First-principles data

PET-OMat-S (machine-learned potential) gives TaTi5Co2 [P-4m2] (remark: without LO-TO splitting) a highest Γ-point phonon frequency of 315 cm-1.
PET-MAD-S 1.6 (machine-learned potential) predicts that monoclinic Ca₂Au₂Ag₃ [C2/m, #12] has a VRH shear modulus G of 22.07 GPa, a modulus of elasticity (Hill average) of 59.26 GPa, a ν (Hill average) of 0.342, an isotropic aggregate VP of 3.252 km s⁻¹, a speed of sound (shear waves, polycrystal) of 1.592 km s⁻¹ and a θD^el of 190.8 K.
PET-OMat-S (machine-learned potential) gives tetragonal Fe₄Pt₅Ni [P4/mmm, #123] a bulk modulus B0 of 182 GPa.
r²SCAN predicts that Ba3SnF2 [Cmcm] (at 1 GPa) has a median of the energy distribution of optical transitions of 2.277 eV.
PET-MAD-S 1.6+D3(BJ) (machine-learned potential) gives triclinic C₁₈H₁₂Br₄ [P-1, #2] a VRH shear modulus G of 4.48 GPa, a modulus of elasticity (Hill average) of 11.72 GPa and a ν (Hill average) of 0.308.
HSE06 gives tetragonal Zr₅WZn₂ [I4/mmm, #139] (constrained to the Ti₅WZn₂ lattice) a calculated band gap of 0.00 eV.
r2SCAN+D3(BJ)-ATM predicts that Ag4Au4Al [Cm] has a cell volume per atom of 16.9 Å^3/atom.
PET-OMat-S (machine-learned potential) gives trigonal Co₆Ni₂SiGe₃ [P3m1, #156] a VRH shear modulus G of 38.75 GPa, a modulus of elasticity (Hill average) of 108.8 GPa, an elastic stiffness constant C11 of 286.4 GPa, an elastic stiffness constant C12 of 221.2 GPa, an elastic stiffness constant C13 of 99.04 GPa and an elastic stiffness constant C33 of 308.3 GPa.
HISS gives cubic ZrC₁₂ [Fm-3m, #225] (constrained to the ZrB₁₂ lattice) a calculated band gap of 0.00 eV.
r²SCAN predicts that CaIrO3-type MgSiO₃ has a lattice constant a of 2.684 Å, a b-axis lattice constant of 9.080 Å, a length of lattice vector c of 6.650 Å, a crystal density of 4.114 g/cm3 and an average nearest-neighbour interatomic distance of 1.843 Å. As measured, MgSiO3 (orthoenstatite, Pbca) has a density of 3.209 g/cm³.
TM predicts that PdCoNiAuIn6 [Pm] (+3% biaxial strain in the (001) plane, other dimensions held) has a calculated band gap of 0.00 eV.
LDA+SOC gives tetragonal CoPt₄ [I4/mmm, #139] (ferromagnetic configuration) a DOS near EF (about ±0.4 eV) of 1.308 states/eV per atom, a largest atomic spin magnetic moment of 1.774 μB and a maximum absolute local orbital moment of 0.060 μB.
EAM (force field) predicts that tetragonal Al₅PtPd₂ [I4/mmm, #139] (constrained to the Al₅PtNi₂ lattice) has a VRH shear modulus G of 53.99 GPa, a modulus of elasticity (Hill average) of 146.8 GPa, an elastic stiffness constant C11 of 223.6 GPa, an elastic stiffness constant C12 of 152.0 GPa, an elastic stiffness constant C13 of 150.2 GPa and an elastic stiffness constant C33 of 217.1 GPa.
HSE06+D3(BJ) predicts that monoclinic C₁₀H₆O₆ [C2/c, #15] (at p = 1.5 GPa) has a cell volume per atom of 9.3 Å^3/atom. Measurements on C10H6O6 (C2/c) at ambient pressure find a volume of 10.47 Å³/atom (296 K, diffraction).
PBEsol predicts that FeCo2Sn [P4/mmm] (remark: without LO-TO splitting) has a highest Γ-point phonon frequency of 281 cm-1.
M06-SX predicts that orthorhombic RbAsS₃ [Immm, #71] has a calculated band gap of 2.87 eV.
r²SCAN gives rhombohedral Ti₂Co₃Rh₃ [R-3m, #166] a crystal density of 9.500 g/cm3, an average nearest-neighbour interatomic distance of 2.607 Å, a lattice constant a of 5.262 Å, a length of lattice vector c of 12.71 Å and a ⟨d⟩ from the Co site to its 12 NNs of 2.619 Å.
PBEsol gives GaAlNSb [Pmc21] a softest optical mode frequency at q = 0 (negative if unstable) of 43.90 cm-1.
r2SCAN+D3(BJ) predicts that C6Al2Cl10N2S4 [P-1] (+2% uniaxial strain along [001]) (remark: doubtful) has a hole eff. mass (directional harmonic avg.) of 3.555 m₀.
r2SCAN+D3(BJ) predicts that rhombohedral Sr₃Bi₂Se₆ [R-3m, #166] (+2.4% uniaxial strain parallel to [1-100]) has an average electron effective mass of 0.30 m₀.
rev-vdW-DF2 predicts that AuCuBi2O2S2 [P-4m2] (remark: doubtful: the gap is so narrow that the bands may be inverted) has a hole eff. mass (directional harmonic avg.) of 0.445 m₀.
PBEsol predicts that LaCdPb [P63mc] has a formation energy of -0.46 eV/atom.
HSE06 predicts that cubic Cu₃AsS₄ [P-43m, #215] (under biaxial strain of -2.4% in the (001) plane, other dimensions fixed) has a DOS near EF (about ±0.2 eV) of 0.083 states/eV per atom.
r²SCAN gives hexagonal BaAl₂Ga₂O₇ [P6₃/m, #176] (at p = 3 GPa) a calculated band gap of 4.85 eV.
r2SCAN+SOC predicts that monoclinic Cu₃HgZn [C2/c, #15] (remark: doubtful: it includes the strain energy of another functional's geometry) has a formation energy of 0.04 eV/atom.
LDA predicts that tetragonal Cs₂CuAuCl₂Br₄ [I4/mmm, #139] (-1% uniaxial strain parallel to [100]) has a calculated minimum direct band gap of 0.854 eV.
PBEsol predicts that hexagonal TaMnGaC [P-6m2, #187] has a crystal density of 10.60 g/cm3, an average nearest-neighbour interatomic distance of 2.186 Å, a lattice constant a of 3.026 Å, a length of lattice vector c of 12.55 Å and a ⟨d⟩ from the Ta site to its 3 NNs of 2.190 Å.
r²SCAN predicts that monoclinic Ga₄Al₃InAs₆Sb₂ [Cm, #8] has a calculated band gap of 0.60 eV.
GAM predicts that cubic AgGa [Pm-3m, #221] has a DOS near EF (about ±0.2 eV) of 0.373 states/eV per atom and a Fermi-surface average of vF of 11.71 10⁵ m/s.
EAM (force field) predicts that monoclinic ordered W₀.₂₅Mo₀.₇₅ [P2/m, #10] has a bulk modulus B0 of 289 GPa.
LDA predicts that trigonal ordered Al₀.₅Ga₀.₅N [P3m1, #156] has a calculated minimum direct band gap of 2.891 eV.
PBEsol predicts that tetragonal Ba₂Ag₄InSi₃ [P-4m2, #115] has a DOS near EF (about ±0.2 eV) of 0.482 states/eV per atom, a VRH shear modulus G of 33.08 GPa, a modulus of elasticity (Hill average) of 85.77 GPa, an elastic stiffness constant C11 of 116.7 GPa, an elastic stiffness constant C12 of 33.64 GPa and an elastic stiffness constant C13 of 56.61 GPa.